Calculated properties

LDA run on monoclinic Hf5NbN6 in No. 12 (remark: doubtful: it includes the strain energy of another functional's geometry) finished: enthalpy of formation = -2.29 eV atom⁻¹
PET-OMat-S (machine-learned potential) run on orthorhombic NbVO4 in No. 31, +0.75% [010] uniaxial strain finished: volume per atom = 11.8 Å³ per atom
LDA run on AgCd in P4/mmm finished: bulk elastic modulus = 112 GPa
GFN1-xTB (tight binding) run on monoclinic In6P4SbAs in No. 6 finished: volume per atom = 27.9 Å³ per atom
PBE run on trigonal CaZn2Sb2 in No. 164, pressurized to 6 GPa finished: volume per atom = 23.5 Å³ per atom; vs measured: CaZn2Sb2 (P-3m1) at ambient pressure: volume 25.50 Å³/atom (diffraction)
LDA run on trigonal W2Mo2S3Se5 in No. 156 finished: electron band mass = 0.58 mₑ
PBE0@PBE run on hexagonal Mg3ReH7 in No. 194 finished: calculated E_gap = 4.42 eV
PBE run on rhombohedral In3GaO6 in No. 146 finished: lattice parameter a = 5.448 angstrom, c = 14.44 angstrom, crystallographic density D_x = 6.849 g/cm^3, ⟨d_NN⟩ = 2.074 angstrom, d_min(O–first shell) = 1.994 angstrom, longest center-to-vertex distance in the O coordination polyhedron = 2.311 angstrom
PET-OMAD-S (machine-learned potential) run on orthorhombic HfTi3Si4 in No. 47, +1% [010] uniaxial strain finished: volume per atom = 15.0 Å³ per atom
PET-MAD-S 1.6+D3(BJ) (machine-learned potential) run on BeHg3Zn2Te6 in Cm finished: enthalpy of formation = -0.32 eV atom⁻¹
PBE run on LaTiAl2O6 in P4/mmm finished: mean density of states in a window of roughly ±0.2 eV centred on E_F = 0.203 states/eV per atom, degree of spin polarisation around E_F = 99.98 %, largest atomic spin magnetic moment = 0.993 Bohr magnetons
r2SCAN run on Sr2ScNbO6 in P4/mmm (remark: doubtful) finished: direction-averaged hole mass m_h (harmonic mean) = 1.463 mₑ
PET-OMat-S (machine-learned potential) run on Ca2Hg3Ge in R-3m finished: c44 = 14.31 GPa
r2SCAN run on cubic IrPt in No. 221 finished: enthalpy of formation = 0.42 eV atom⁻¹
PW91 run on monoclinic GeSi5C5Sn in No. 8 (remark: doubtful: it includes the strain energy of another functional's geometry) finished: enthalpy of formation = 0.25 eV atom⁻¹
PET-MAD-S 1.6 (machine-learned potential) run on orthorhombic LiAg in No. 63 finished: volume per atom = 16.8 Å³ per atom; vs measured: LiAg (Pm-3m): volume 15.90 Å³/atom (diffraction)
GLLB-SC run on rhombohedral thallium indium disulfide (TlInS2) in No. 166 finished: electron band mass = 0.27 mₑ
PBEsol run on tetragonal SrBiNO2 in No. 140, pressurized to 2.5 GPa finished: lattice parameter a = 5.861 angstrom, c = 8.409 angstrom, crystallographic density D_x = 7.878 g/cm^3, ⟨d_NN⟩ = 2.217 angstrom, d_min(N–first shell) = 2.102 angstrom, longest center-to-vertex distance in the N coordination polyhedron = 2.102 angstrom
PBE run on cubic barium zirconate in No. 221, under biaxial strain of +0.8% in the (110) plane (remark: without LO-TO splitting) finished: highest phonon wavenumber at q = 0 (without LO–TO splitting) = 466 cm⁻¹; vs measured: unstrained BaZrO3 (cubic perovskite, Pm-3m): highest zone-centre phonon 516 cm⁻¹ (single crystal, infrared reflectivity with Kramers-Kronig analysis)
r2SCAN run on cristobalite-type boron arsenate finished: calculated direct band gap = 6.004 eV
PBEsol run on cubic MnPtNi6 in No. 225, ε_biax = +2.4% in the (111) plane, all other strains zero finished: mean density of states in a window of roughly ±0.2 eV centred on E_F = 1.190 states/eV per atom, degree of spin polarisation around E_F = -50.17 %, largest atomic spin magnetic moment = 3.535 Bohr magnetons, energy relative to the unstrained structure = 19.56 meV/atom, half-trace of the in-plane stress tensor (compression negative) = 11.03 GPa
PBEsol run on V2Se3Te, sheet (remark: doubtful) finished: electron affinity (EA) = 5.11 eV
PBEsol run on Lu2Te3 in R-3c finished: calculated direct band gap = 1.077 eV
r2SCAN run on Pb3S2Se in P2/m (remark: doubtful: it includes the strain energy of another functional's geometry) finished: enthalpy of formation = -0.69 eV atom⁻¹
PBE run on wurtzite gallium phosphide, under biaxial strain of +2% in the (0001) plane (remark: doubtful) finished: average ε_∞ = 10.63, zero-frequency electronic refractive index (directional average) = 3.260; vs measured: unstrained GaP (F-43m): electronic permittivity 9.11, refractive index 3.45 (300 K)
PET-OMat-S (machine-learned potential) run on trigonal In3Ga3Al2As8 in No. 156 finished: minimum optical phonon frequency ω_min at the Γ point (imaginary modes negative) = 25.70 cm⁻¹
PBEsol run on trigonal HgCu2 in No. 164 finished: enthalpy of formation = 0.10 eV atom⁻¹
HSE06@PBE run on MoSeTe, 2D sheet, both in-plane lattice constants changed by +1.2% finished: calculated E_gap = 1.55 eV
PET-OMAD-S (machine-learned potential) run on orthorhombic La2Sc2InGa2N7 in No. 44 finished: volume per atom = 12.9 Å³ per atom
PET-OMAD-S (machine-learned potential) run on monoclinic MgBeSe4 in No. 14 finished: minimum optical phonon frequency ω_min at the Γ point (imaginary modes negative) = 84.75 cm⁻¹
PBE+D3 run on Cd2ZnCl6, 2D sheet, both in-plane lattice constants changed by +2.4% finished: energy relative to the unstrained structure = 6.636 meV/atom, mean in-plane 2D stress (positive = tensile) = 1.076 N/m
LDA run on VAsO5 in P-1, +2% biaxial strain in the (001) plane finished: calculated direct band gap = 1.262 eV